Computed values

HSE gives InSnCrH6 [P-6m2, #187] a magnetic moment of 0.11 μB/atom. GGA-PBEsol gives MgGa2SiN4 [I-42m, #121] an orientationally averaged effective hole mass (harmonic average) of 0.972 m_e, an arithmetic mean of the Voigt and Reuss shear moduli of 103.4 GPa, an aggregate Young's modulus Y (VRH) of 261.9 GPa, a second-order elastic constant C11 of 286.3 GPa and a second-order elastic constant C12 of 131.4 GPa. r²SCAN+D3(BJ) gives C6H14Cl4CoSb2 [P2_1/c, #14] a crystallographic density Dx of 2.553 g/cm³, a mean NN distance of 1.391 Å, a length of lattice vector a of 10.03 Å, a cell length b of 7.160 Å, a c-axis length of 19.27 Å and a conventional-cell β of 94.23 °. HSE predicts that SrCd2As2 [P-3m1, #164] has a calculated band gap Eg of 0.88 eV. r²SCAN predicts that TaPd12 [Im-3] has a Poisson's ratio from the Hill-averaged bulk and shear moduli of 0.382, a polycrystalline longitudinal elastic wave velocity vl of 4.388 km s⁻¹, a polycrystalline transverse sound velocity of 1.917 km s⁻¹ and a Debye temperature derived from elastic moduli of 257.8 K. HSE gives BaSnO3 [R-3, #148] (at 10 GPa) (remark: doubtful) an orientationally averaged effective hole mass (harmonic average) of 1.852 m_e. GGA-PBEsol gives Mn4NiGa5 [P4/mmm, #123] a D(E) averaged from about 0.2 eV below to about 0.2 eV above EF of 0.480 states/eV per atom, a spin polarisation in the vicinity of the Fermi level of -27.00 % and a highest spin magnetic moment among all atomic sites of 2.459 μB. r²SCAN gives Sc2CoAs [Amm2] (-1.2% biaxial strain in the (010) plane) a length of lattice vector a of 3.838 Å, a cell length b of 3.644 Å, a c-axis length of 9.802 Å, a crystallographic density Dx of 5.421 g/cm³, a mean NN distance of 2.569 Å and a minimum first-shell coordination distance d_min of As of 2.457 Å. r²SCAN predicts that LaYAl2O6 [R32, #155] has a mean atomic volume of 10.5 Å^3/atom. MACE-MPA-0 (machine-learned potential) gives CuAuIn3 [P2/m, #10] a mean atomic volume of 22.1 Å^3/atom. PET-OMat-S (machine-learned potential) predicts that FeRhPdGa [F-43m, #216] (remark: doubtful: the cell is unstable against strain in DFT) has a second-order elastic constant C11 of 139.8 GPa, a second-order elastic constant C12 of 181.2 GPa and a second-order elastic constant C44 of 80.46 GPa. GAM predicts that 1:2 ordered perovskite Ba3CoNb2O9 (+6.75% shear strain between [0001] and [11-20]) has a magnetic moment of 0.20 μB/atom. When unstrained Ba3CoNb2O9 (P-3m1) is measured, the saturation moment per atom is 0.1 μB (powder, in a saturating field, 0.5 K, SQUID magnetometry). GGA-PBEsol predicts that NaCl-type NpS has a second-order elastic constant C12 of 5.49 GPa, a second-order elastic constant C44 of 23.14 GPa, a highest spin magnetic moment among all atomic sites of 3.268 μB, a Poisson's ratio from the Hill-averaged bulk and shear moduli of 0.280, a polycrystalline longitudinal elastic wave velocity vl of 3.980 km s⁻¹ and a polycrystalline transverse sound velocity of 2.200 km s⁻¹. As measured, NpS (Fm-3m) has an ordered moment of 0.9 μB (NaCl type, for Np). SevenNet-l3i5 (machine-learned potential) predicts that Sc2MnCuSi4 [Amm2] has an E_form of -0.54 eV/atom. r²SCAN predicts that Cd4Sn2SeTe5 [P3m1] (on the lattice of Pb4Sn2SeTe5) has a D(E) averaged from about 0.4 eV below to about 0.4 eV above EF of 0.129 states/eV per atom. WC predicts that PbSiGe2 [Amm2, #38] (+1.6% uniaxial strain along [100]) has a D(E) averaged from about 0.2 eV below to about 0.2 eV above EF of 0.078 states/eV per atom. r²SCAN+D3(BJ) predicts that TiMo3SSe7 [Cm, #8] (at 2 GPa) has a calculated band gap Eg of 0.00 eV. SCAN+rVV10 gives FeCu3 [Cmcm, #63] a magnetic moment of 0.00 μB/atom. HSEsol gives MoCr4In [F-43m, #216] a bulk modulus K of 259 GPa. r²SCAN gives Mn3IrRhSe8 [Cm] (at 4 GPa) (remark: not the ground state; doubtful: this method may have relaxed the cell to another structure than the given one) a mean atomic volume of 20.1 Å^3/atom. HSE predicts that GaSbAl4N2P4 [Cm, #8] has an E_form of -0.51 eV/atom. MACE-MPA-0 (machine-learned potential) gives Co3RuNi4 [P4/mmm] a mean atomic volume of 11.4 Å^3/atom. GGA-PBEsol gives Ta4InSnC2 [P-6m2, #187] a second-order elastic constant C33 of 289.9 GPa, a second-order elastic constant C44 of 110.8 GPa, a Poisson's ratio from the Hill-averaged bulk and shear moduli of 0.282, a polycrystalline longitudinal elastic wave velocity vl of 4.858 km s⁻¹, a polycrystalline transverse sound velocity of 2.678 km s⁻¹ and a Debye temperature derived from elastic moduli of 357.6 K. GGA-PBEsol gives LaY5Bi6 [C2/m, #12] (-1.6% uniaxial strain along [100]) a D(E) averaged from about 0.4 eV below to about 0.4 eV above EF of 0.181 states/eV per atom, an elastic strain energy of 1.466 meV per atom and a uniaxial stress (+ tensile, − compressive) of -0.939 GPa. DFT-LDA predicts that Ti6Al2O [P-3m1] (at 3 GPa) has a mean atomic volume of 13.9 Å^3/atom. optB88-vdW predicts that WTiS2Se2 [P-6m2] (-1.2% biaxial strain in the (0001) plane) (remark: doubtful: the average over energy may be far from the value at the Fermi level itself, and can even change the other way) has a D(E) averaged from about 0.2 eV below to about 0.2 eV above EF of 0.368 states/eV per atom. HSE gives Zr2Pd2InP [I-42d, #122] (+0.75% biaxial strain in the (100) plane) a strong-absorption onset (α = 10 μm⁻¹) of 1.425 eV, a spectral reflectance at 589 nm of 49.53 %, an index of refraction n for 589 nm light of 4.897, an imaginary part of the refractive index at 589 nm of 2.009, an index of refraction n for 193 nm light of 1.880 and an imaginary part of the refractive index at 193 nm of 2.367. r²SCAN+D3(BJ) gives Sb2O3 [P2_1/m, #11] (at 8 GPa) a mean atomic volume of 14.5 Å^3/atom. Experiment gives Sb2O3 (Fd-3m) at ambient pressure a volume of 17.17 Å³/atom (diffraction). SevenNet-0 (machine-learned potential) predicts that Ba2Y2O5 [P4/mmm] has an arithmetic mean of the Voigt and Reuss shear moduli of 24.82 GPa, an aggregate Young's modulus Y (VRH) of 68.44 GPa, a second-order elastic constant C11 of 140.4 GPa, a second-order elastic constant C12 of 134.4 GPa, a second-order elastic constant C13 of 56.36 GPa and a second-order elastic constant C33 of 112.6 GPa. GGA-PBEsol gives Al2TiO5 [Pnnm, #58] (+1% biaxial strain in the (010) plane) an electron band mass of 2.07 m_e. rVV10 predicts that InGaZnO4 [R3m, #160] has a calculated band gap Eg of 1.25 eV. Experimentally, InGaZnO4 (phase not stated) has a band gap of 3.4 eV. HLE17 gives BaHfN2 [P4/nmm, #129] (remark: doubtful) an electron band mass of 0.37 m_e.